First-principles data

crystal  space group  system  functional  remark  result  lab value
AgF2  Cmce  +1.5% biaxial strain in the (010) plane  DFT-LDA  -  volume 13.1 Å³ per atom  unstrained AgF2 (Pbca): volume 13.59 Å³/atom (diffraction)
monoclinic WSn2S6  C2/m  uniaxial [010] strain of -1%  r2SCAN+rVV10  -  density of states within about 0.2 eV of the Fermi level 0.498 states/eV per atom; energy relative to the unstrained cell 0.959 meV/atom; uniaxial stress, positive in tension -1.170 GPa  -
trigonal KMgBiI6  P312  +1.5% (0001) biaxial strain, out-of-plane dimension fixed  r2SCAN+rVV10  doubtful  hole mass (harmonic mean over directions) 2.014 m_e  -
rhombohedral Cd5Zn2S6Se  R3m  -  DFT-LDA  -  hole mass (harmonic mean over directions) 0.296 m_e  -